Calculated properties

With r²SCAN, we obtain for Pt3YP (P4mm) (-2% biaxial strain in the (001) plane) a computed band gap of 0.00 eV.
With GGA-PBEsol, we obtain for AlIn3PAs3 (R3m) a lowest optical phonon at the zone centre (negative if imaginary) of 36.09 cm⁻¹.
Calculations on Na2KAs (Pmmn) with PET-OMat-S (machine-learned potential) yield a formation energy of -0.38 eV/atom.
When MgS (Fm-3m) at ambient pressure is measured, the volume is 17.61 Å³/atom (diffraction). With r²SCAN, we obtain for MgS (P63mc) (at 10 GPa) a volume of 19.9 Å³/atom.
Calculations on Sc4PSe3 (Pm-3m) (+2% biaxial strain in the (111) plane, other dimensions held) with GGA-PBEsol yield a computed band gap of 0.00 eV.
In experiments on TaSi2 (P6422), the volume is 14.47 Å³/atom (diffraction). With PET-OMat-S (machine-learned potential), we obtain for TaSi2 (Cmcm) a volume of 15.0 Å³/atom.
Calculations on HfNb2AlC4 (Pmmm) with PET-OMAD-S (machine-learned potential) yield a volume of 11.0 Å³/atom.
Calculations on Nb2HfO7 (Pa-3) (on the lattice of HfV2O7) with GGA-PBEsol yield a mean electronic relative permittivity of 3.691, a long-wavelength refractive index (mean over directions) of 1.921 and a birefringence (extraordinary less ordinary index) of 0.000.
With LDA+SOC, we obtain for CdTi2 (I4/mmm) a lowest optical phonon at the zone centre (negative if imaginary) of 113.3 cm⁻¹.
Calculations on Fe4HfSi3 (P4/mmm) (-3% biaxial strain in the (001) plane, other dimensions held) with WC+SOC yield a computed band gap of 0.00 eV.
Calculations on LaHgPO (P4/nmm) with SCAN+rVV10 yield a formation energy of -1.85 eV/atom.
With LDA, we obtain for TlAgRb2I4 (P2/m) a bulk modulus of 20 GPa.
Calculations on Ni3SnN (Pm-3m) (+3% biaxial strain in the (111) plane, other dimensions held) with PBEsol+DMFT yield a computed band gap of 0.00 eV.
As measured, unstrained CaO (Fm-3m) has a highest zone-centre phonon of 295 cm⁻¹ (infrared dielectric response). With GGA-PBEsol, we obtain for rock salt CaO (Fm-3m) (-1% biaxial strain in the (111) plane) (remark: without LO-TO splitting) a highest zone-center phonon of 288 cm-1.
Calculations on AlLa2SrO (P4/mmm) with r²SCAN yield a lattice constant a of 5.064 Å, a lattice constant c of 5.081 Å, a density of 5.204 g/cm³ and a mean distance to the nearest neighbour of 2.744 Å.
With r²SCAN, we obtain for RhMo2Ti2 (I4/mmm) a resistivity at 300 K of 13.0 μΩ cm.